Simulation summary

At the TPSS level, cubic zirconium nitride (remark: without LO-TO splitting) shows a highest Γ-point phonon frequency of 496 cm^-1.
According to PBEsol, TiHfMg4Se8 (P222_1) has a formation enthalpy of -1.16 eV/atom.
According to SevenNet-l3i5+D3(BJ) (machine-learned potential), α-Bi2SeO5 (Aem2) (+1% uniaxial strain along [001]) has a mean atomic volume of 16.0 Å3/atom. Experimentally, unstrained Bi2SeO5 (Aem2) has a volume of 15.91 Å³/atom (293 K, diffraction).
According to MACE-MPA-0 (machine-learned potential), Pb2HfRuO6 (P4/mmm) (at 5 GPa) has a mean atomic volume of 13.3 Å3/atom.
According to PET-OMat-S (machine-learned potential), Al4CuNiIr2 (Cmmm) has a formation enthalpy of -0.68 eV/atom.
According to r²SCAN+D3(BJ), Se (R-3) has a total energy with respect to the P21/c structure of 6.41 meV per atom.
At the MACE-MPA-0 (machine-learned potential) level, PbFCl-type BaFCl shows a lowest ω_opt(Γ) (< 0 if imaginary) of 72.76 cm^-1.
According to EAM (force field), 2H-gold (remark: without LO-TO splitting) has a highest Γ-point phonon frequency of 128 cm^-1.
At the PBE level, AlN (F-43m) shows a static dielectric constant κ of 8.6. As measured, AlN (F-43m) has a static permittivity of 8.07 (film, from the ellipsometric dielectric function).
At the PBEsol level, InGaAl2O6 (R3) (at 6 GPa) shows a mean atomic volume of 9.6 Å3/atom.
At the vdW-DF2 level, an ultrathin sheet of SnSSe (-1.5% in-plane uniaxial strain perpendicular to the shortest lattice vector) (remark: doubtful) shows an ionization potential (IP) of 6.79 eV.
According to PBE, HfAl2BaO6 (R32) has an orientationally averaged effective hole mass (harmonic average) of 1.112 m_0.